crystal; space group; case; functional; remark; result; experimental value
Sr2ZrTiO6; Fm-3m; -; r²SCAN; -; "unit-cell parameter a 8.048 Å; D_calc 5.228 g/cm³; mean NN distance 2.143 Å"; -
ScInO3; P63/mmc; -; GGA-PBEsol; -; "unit-cell parameter a 3.431 Å; c-axis length 12.54 Å; D_calc 5.399 g/cm³; mean NN distance 2.082 Å"; -
C10H6Cl2N2S2; P-1; -; r2SCAN+D3(BJ); doubtful: two programs disagree under rVV10; unit-cell parameter a 6.220 Å; -
As2Se3; C2/m; pressurized to 3 GPa; HSE06+D3; -; "unit-cell parameter a 13.03 Å; length of lattice vector b 3.674 Å; c-axis length 9.159 Å; D_calc 5.886 g/cm³; mean NN distance 2.469 Å; shortest Se–X distance (X in the first shell) 2.412 Å"; "As2Se3 (C2/m): a = 13.37, b = 3.73, c = 9.31 Å (powder, diffraction, on the paper's own axes); As2Se3 (amorphous) at ambient pressure: density = 4.62 g/cm³ (290 K)"
Au3AgBi2In2; Pmmm; -; GGA-PBEsol; -; "unit-cell parameter a 4.624 Å; length of lattice vector b 4.677 Å; c-axis length 8.004 Å; D_calc 12.91 g/cm³; mean NN distance 3.048 Å"; -
In2AlGaSe6; R3m; -; r2SCAN+D3(BJ); -; "unit-cell parameter a 3.917 Å; c-axis length 57.38 Å; D_calc 5.228 g/cm³; mean NN distance 2.488 Å; shortest Ga–X distance (X in the first shell) 2.341 Å; maximum distance from Ga to its first-shell neighbors 2.489 Å"; -
SrMg2Au2Sn2; R-3m; -; r²SCAN; -; "unit-cell parameter a 4.656 Å; c-axis length 26.74 Å; D_calc 7.617 g/cm³; mean NN distance 2.883 Å"; -
Fe5Co4Ni; P4/mmm; -; GGA-PBEsol; -; "unit-cell parameter a 2.820 Å; c-axis length 13.81 Å; D_calc 8.678 g/cm³; mean NN distance 2.421 Å"; -
HfZr3Mo2Si4; Amm2; +2% isotropic strain within the (001) plane; r²SCAN; -; "unit-cell parameter a 3.862 Å; length of lattice vector b 9.669 Å; c-axis length 9.351 Å; D_calc 7.196 g/cm³; mean NN distance 2.572 Å; shortest Si–X distance (X in the first shell) 2.409 Å"; -
gray As; -; uniaxial [11-20] strain of +3%; r2SCAN+D3(BJ); -; "unit-cell parameter a 3.758 Å; c-axis length 10.48 Å; D_calc 5.719 g/cm³; mean NN distance 2.499 Å; shortest As–X distance (X in the first shell) 2.499 Å; maximum distance from As to its first-shell neighbors 2.539 Å"; "unstrained As (A7, R-3m): density = 5.72 g/cm³ (298 K); unstrained As (α (A7), R-3m): a = 3.76, c = 10.55 Å (hexagonal axes)"
C16H6F4N2O2; P21/c; at 2 GPa; r2SCAN+D3(BJ); -; "unit-cell parameter a 12.65 Å; c-axis length 10.86 Å; D_calc 2.026 g/cm³; mean NN distance 1.219 Å; shortest C–X distance (X in the first shell) 1.079 Å; maximum distance from C to its first-shell neighbors 1.481 Å"; C16H6F4N2O2 (P21/c): a = 12.708, b = 4.634, c = 11.596 Å (single crystal, 100 K, synchrotron single-crystal X-ray diffraction, on the paper's own axes)
LiRuO3; P21/m; -; r²SCAN; -; "unit-cell parameter a 5.400 Å; length of lattice vector b 3.014 Å; c-axis length 7.121 Å; D_calc 4.501 g/cm³; mean NN distance 1.880 Å; lattice parameter β (conventional cell) 96.74 degrees"; -
Hf3ZrO8; I-42m; -2% isotropic strain within the (001) plane; r²SCAN; -; "unit-cell parameter a 4.966 Å; c-axis length 10.52 Å; D_calc 9.659 g/cm³; mean NN distance 2.039 Å; shortest Zr–X distance (X in the first shell) 2.051 Å; maximum distance from Zr to its first-shell neighbors 2.051 Å"; -
Ir2Sn2SeS; Pc; -1.2% isotropic strain within the (010) plane; HSE; -; "unit-cell parameter a 6.234 Å; length of lattice vector b 6.309 Å; c-axis length 6.260 Å; D_calc 10.69 g/cm³; mean NN distance 2.448 Å; shortest S–X distance (X in the first shell) 2.335 Å"; -
Pb4CdTe5; I4/mmm; -1% isotropic strain within the (001) plane; HSE; -; "unit-cell parameter a 4.521 Å; c-axis length 32.02 Å; D_calc 8.012 g/cm³; mean NN distance 3.121 Å; shortest Cd–X distance (X in the first shell) 3.013 Å; maximum distance from Cd to its first-shell neighbors 3.197 Å"; -
Na2AuCoO4; Pm; -; GGA-PBEsol; -; "unit-cell parameter a 3.587 Å; length of lattice vector b 5.663 Å; c-axis length 5.784 Å; D_calc 5.439 g/cm³; mean NN distance 1.978 Å; lattice parameter β (conventional cell) 108.1 degrees"; -
Hf2TiMoN2; Amm2; -; r²SCAN; -; "unit-cell parameter a 3.160 Å; length of lattice vector b 7.483 Å; c-axis length 6.961 Å; D_calc 10.67 g/cm³; mean NN distance 2.096 Å"; -
Ba3La6CoCu2; P-31m; 67% unlike-species pairs, P-31m ordering; r²SCAN; -; "unit-cell parameter a 7.405 Å; c-axis length 9.856 Å; D_calc 5.079 g/cm³; mean NN distance 3.159 Å"; -
Cu2ZnCdGa2S6; P1; +1.2% isotropic strain within the (001) plane; HSE; -; "unit-cell parameter a 6.744 Å; length of lattice vector b 6.744 Å; c-axis length 6.650 Å; D_calc 4.303 g/cm³; mean NN distance 2.315 Å; shortest Cd–X distance (X in the first shell) 2.484 Å"; -
thoreaulite (Ta2SnO6); -; -; HSE; -; "unit-cell parameter a 17.27 Å; length of lattice vector b 4.866 Å; c-axis length 5.566 Å; D_calc 8.188 g/cm³; mean NN distance 1.929 Å; lattice parameter β (conventional cell) 91.59 degrees"; -
Sc2Sb2Se3Te3; Pm; at 4 GPa; r2SCAN+D3(BJ); -; "unit-cell parameter a 6.845 Å; length of lattice vector b 3.949 Å; c-axis length 9.790 Å; D_calc 6.170 g/cm³; mean NN distance 2.724 Å; shortest Te–X distance (X in the first shell) 2.698 Å"; -
CdZn2STe2; C222; +2% isotropic strain within the (001) plane; HSE; -; "unit-cell parameter a 4.338 Å; length of lattice vector b 7.370 Å; c-axis length 9.545 Å; D_calc 5.773 g/cm³; mean NN distance 2.627 Å; shortest Zn–X distance (X in the first shell) 2.514 Å"; -
Fe4CoSn2; R-3m; -; r²SCAN; -; "unit-cell parameter a 4.257 Å; c-axis length 18.92 Å; D_calc 8.718 g/cm³; mean NN distance 2.494 Å; shortest Sn–X distance (X in the first shell) 2.632 Å; maximum distance from Sn to its first-shell neighbors 3.245 Å"; -
C4H10Se; P1; -; rVV10; doubtful; "unit-cell parameter a 4.981 Å; length of lattice vector b 5.230 Å"; -